First-principles data

PBEsol predicts that Pt7Ni in P2/m ((001)-plane biaxial strain: +1%) has a unit-cell parameter a of 4.786 Å, a unit-cell parameter b of 2.772 Å, a lattice parameter c of 8.999 Å, a D_calc of 20.14 g/cm^3, a mean nearest-neighbor separation of 2.690 Å and a minimum first-shell distance around Ni of 2.648 Å.
PBE predicts that HfSi2N4 in Cc has a unit-cell parameter a of 6.270 Å, a unit-cell parameter b of 9.691 Å, a lattice parameter c of 5.725 Å, a D_calc of 6.321 g/cm^3, a mean nearest-neighbor separation of 1.769 Å and a cell angle beta (conventional cell) of 118.6 degrees.
PBEsol gives La2PtCdGe2 in P-6m2 a unit-cell parameter a of 4.423 Å, a lattice parameter c of 8.362 Å, a D_calc of 8.563 g/cm^3 and a mean nearest-neighbor separation of 2.759 Å.
As measured, LaCoO3 (R-3c) has a density of 7280 kg/m³, or 7.28 g/cm³ (298 K, theoretical density from lattice constants). PBE gives LaCoO3 in Imma (spins ferromagnetic) a unit-cell parameter a of 5.408 Å, a unit-cell parameter b of 7.713 Å, a lattice parameter c of 5.501 Å, a D_calc of 7.117 g/cm^3 and a mean nearest-neighbor separation of 2.044 Å.
In the lab, LuNi5 (P6/mmm) shows a = 4.834, c = 3.969 Å (diffraction). PBEsol gives LuNi5 in P6/mmm a unit-cell parameter a of 4.760 Å, a lattice parameter c of 3.898 Å, a D_calc of 10.17 g/cm^3, a mean nearest-neighbor separation of 2.443 Å, a minimum first-shell distance around Ni of 2.380 Å and a longest Ni bond length in the first coordination shell of 2.385 Å.
PBE predicts that Ta2CN in P-6m2 ([0001] axis strained uniaxially by +1.2%) has a unit-cell parameter a of 2.998 Å, a lattice parameter c of 5.832 Å, a D_calc of 14.19 g/cm^3, a mean nearest-neighbor separation of 2.257 Å, a minimum first-shell distance around C of 2.250 Å and a longest C bond length in the first coordination shell of 2.250 Å.
When unstrained SiC (27R, R3m) is measured, a = 3.073, c = 67.86 Å and the density is 3.21 g/cm³. PBEsol gives 27R-SiC in R3m ([1-100] axis strained uniaxially by -1.6%) a unit-cell parameter a of 3.046 Å, a lattice parameter c of 68.12 Å, a D_calc of 3.252 g/cm^3, a mean nearest-neighbor separation of 1.870 Å, a minimum first-shell distance around Si of 1.870 Å and a longest Si bond length in the first coordination shell of 1.894 Å.
PBEsol gives MgGaAlO4 in Imma ((001)-plane biaxial strain: +1.5%) a unit-cell parameter a of 5.867 Å, a unit-cell parameter b of 5.946 Å, a lattice parameter c of 8.109 Å, a D_calc of 4.344 g/cm^3, a mean nearest-neighbor separation of 1.943 Å and a minimum first-shell distance around Al of 1.913 Å.
LDA predicts that Ti2Nb2CN3 in I4/mmm has a unit-cell parameter a of 4.303 Å, a lattice parameter c of 8.576 Å, a D_calc of 7.018 g/cm^3, a mean nearest-neighbor separation of 2.133 Å, a minimum first-shell distance around Nb of 2.144 Å and a longest Nb bond length in the first coordination shell of 2.152 Å.
PBE+D3(BJ) gives ordered W0.5Mo0.5Se2 in P-6m2 a unit-cell parameter a of 3.279 Å, a lattice parameter c of 12.76 Å, a D_calc of 8.325 g/cm^3, a mean nearest-neighbor separation of 2.532 Å, a minimum first-shell distance around Se of 2.528 Å and a longest Se bond length in the first coordination shell of 2.536 Å.
r2SCAN gives ordered InTe0.5S0.5 in Fmmm ((001)-plane biaxial strain: +1.6%) a unit-cell parameter a of 7.096 Å, a unit-cell parameter b of 11.94 Å, a lattice parameter c of 11.63 Å, a D_calc of 5.247 g/cm^3, a mean nearest-neighbor separation of 2.840 Å and a minimum first-shell distance around Te of 2.833 Å.
PBE predicts that a two-dimensional (2D) nanosheet of ordered GeS0.5Se0.5 has a unit-cell parameter a of 3.825 Å, a mean nearest-neighbor separation of 2.468 Å and a thickness excluding van der Waals radii of 2.493 Å.
PBEsol predicts that a two-dimensional (2D) nanosheet of GeBiSbTe4 has a unit-cell parameter a of 4.226 Å, a mean nearest-neighbor separation of 2.971 Å and a thickness excluding van der Waals radii of 11.04 Å.
PBEsol gives GeZrSi2O8 in Amm2 (at 1.5 GPa) a unit-cell parameter a of 3.550 Å, a unit-cell parameter b of 5.869 Å, a lattice parameter c of 11.33 Å, a D_calc of 4.897 g/cm^3, a mean nearest-neighbor separation of 1.798 Å and an average Ge-site bond length (4 nearest neighbors) of 1.822 Å.
PBEsol predicts that Ni3Sb in Pm-3m has a unit-cell parameter a of 3.681 Å, a D_calc of 9.916 g/cm^3 and a mean nearest-neighbor separation of 2.603 Å.
In the lab, NaBr (Fm-3m) shows a = 5.95 Å (rock salt, X-ray diffraction) and a density of 3.2 g/cm³ (cubic, 298 K). r2SCAN predicts that rock-salt NaBr has a unit-cell parameter a of 5.939 Å, a D_calc of 3.263 g/cm^3 and a mean nearest-neighbor separation of 2.969 Å.
Experiment gives Li3VO4 (Pmn21) a = 6.326, b = 5.446, c = 4.947 Å (diffraction, on the paper's own axes). PBEsol predicts that Li3VO4 in Pmn21 (at 3 GPa) has a unit-cell parameter a of 6.231 Å, a unit-cell parameter b of 5.362 Å, a lattice parameter c of 4.827 Å, a D_calc of 2.796 g/cm^3 and a mean nearest-neighbor separation of 1.792 Å.
In experiments on ReSTe (F-43m), a = 10.044 Å (296 K, diffraction). PBE predicts that ReSTe in F-43m has a unit-cell parameter a of 10.18 Å, a D_calc of 8.703 g/cm^3 and a mean nearest-neighbor separation of 2.507 Å.
In experiments on unstrained ZnS (wurtzite 2H, P63mc), a = 3.81, c = 6.24 Å and the density is 4.09 g/cm³ (X-ray density). PBEsol gives wurtzite ZnS in P6_3mc ((0001)-plane biaxial strain: -0.8%) a unit-cell parameter a of 3.753 Å, a lattice parameter c of 6.244 Å, a D_calc of 4.249 g/cm^3, a mean nearest-neighbor separation of 2.311 Å, a minimum first-shell distance around Zn of 2.311 Å and a longest Zn bond length in the first coordination shell of 2.320 Å.
PBE+D3(BJ) predicts that ordered W0.25Mo0.75S1.25Se0.75 in Pm ([010] axis strained uniaxially by +2%) has a unit-cell parameter a of 5.510 Å, a unit-cell parameter b of 3.262 Å, a lattice parameter c of 12.37 Å, a D_calc of 6.489 g/cm^3, a mean nearest-neighbor separation of 2.428 Å and a minimum first-shell distance around S of 2.389 Å.
LDA gives CuNbO3 in R-3c ([1-100] axis strained uniaxially by -2.4%) a unit-cell parameter a of 5.035 Å, a lattice parameter c of 14.23 Å, a D_calc of 6.393 g/cm^3, a mean nearest-neighbor separation of 1.930 Å, a minimum first-shell distance around O of 1.909 Å and a longest O bond length in the first coordination shell of 1.994 Å.
r2SCAN gives W2MoGe3Si3 in I4mm ((001)-plane biaxial strain: +1%) a unit-cell parameter a of 3.299 Å, a lattice parameter c of 23.92 Å, a D_calc of 9.767 g/cm^3, a mean nearest-neighbor separation of 2.605 Å, a minimum first-shell distance around W of 2.587 Å and a longest W bond length in the first coordination shell of 2.800 Å.
PBE+U gives CsMnV2O7 in P2/c a unit-cell parameter a of 8.865 Å, a unit-cell parameter b of 5.115 Å, a lattice parameter c of 7.026 Å and a cell angle beta (conventional cell) of 100.2 degrees.
PBEsol gives PdAuSn8 in C222 a unit-cell parameter a of 6.461 Å, a unit-cell parameter b of 11.51 Å, a lattice parameter c of 6.497 Å, a D_calc of 8.615 g/cm^3 and a mean nearest-neighbor separation of 2.793 Å.